First-principles data

Zn6Au2CuNb3 [Cmmm, orthorhombic] was studied in r2SCAN, where its density of states N(E) averaged over approximately EF ± 0.4 eV equals 0.379 states/eV per atom, its highest Gamma-point phonon wavenumber of the calculated cell equals 235.4 cm-1 and its NbCuZn2–NbAuZn2 mixing energy (P4/mmm endmembers as reference) equals -5.349 meV/atom. Within PET-OMAD-S (machine-learned potential), Sn2Pd3Ag2 [R3m, rhombohedral] is found to have an E_form of -0.34 eV/atom. AuAgTi6 [Pm-3, cubic] was studied in PBEsol, where its average volume per atom equals 16.1 Å3/atom. Zr3Ti3Mn2CoPd3 [Cmm2] was studied in PBEsol (remark: doubtful: it relaxed to a cell whose proportions differ from the given one's by over 8%), where its E_form equals -0.45 eV/atom. BiNbO4 [C2/c] (+2% biaxial strain in the (001) plane) was studied in HSE06, where its largest Bi–ligand distance in the first coordination shell equals 2.512 Å. ordered TiPdGe0.5Si0.5 [R3m, rhombohedral] was studied in B3LYP (remark: without LO-TO splitting), where its ω_max(Γ) equals 309 cm-1. Within HSEsol, BaAs2 [P21/m] is found to have an average volume per atom of 27.9 Å3/atom. In experiments on BaAs2 (Pc), the volume is 28.99 Å³/atom (diffraction). Mg2SiGeAs4 [I-4] was studied in r2SCAN, where its average volume per atom equals 24.0 Å3/atom. Within LDA, MnCd2I5Cl [Cm, monoclinic] (uniaxial strain ∥ [100]: -1.5%) is found to have an average volume per atom of 29.8 Å3/atom. GaTlCl5F [P1, triclinic] was studied in PBEsol, where its E_form equals -1.07 eV/atom. Within r2SCAN, MgSc2Hf [P4/mmm] (remark: without LO-TO splitting) is found to have an ω_max(Γ) of 248 cm-1. Within LDA, CuMgP [P-62m, hexagonal] is found to have an average volume per atom of 14.3 Å3/atom. Y2Ge2O7 [C2/m] (+2% biaxial strain in the (001) plane) was studied in DD-RSH-CAM, where its theoretical E_gap equals 7.76 eV. In2Co6CN [Fm-3m, cubic] was studied in SOGGA, where its E_form equals -0.13 eV/atom. Within r2SCAN, GaAl2Zn3Ir6 [Immm, orthorhombic] ([001]–[010] shear strain: +2.4%) is found to have a mean NN distance of 2.564 Å, a shortest Zn–neighbor distance in the first coordination shell of 2.558 Å and a largest Zn–ligand distance in the first coordination shell of 2.641 Å. BaCaW2S8 [I-4] was studied in TASK, where its conduction-band effective mass equals 1.17 m₀.